compound; symmetry; case; measured; functional; computed bandgap [eV]
D019 Ni3In; -; at 16 GPa; Ni3In (P63/mmc) at ambient pressure: band gap = 0 eV (a metal, no gap); HSE06 hybrid DFT; 0.00
C2H18CdN2O12S2; P-1; (001) in-plane biaxial strain of +1.6%, no out-of-plane cell relaxation; -; HSE06+D3; 6.55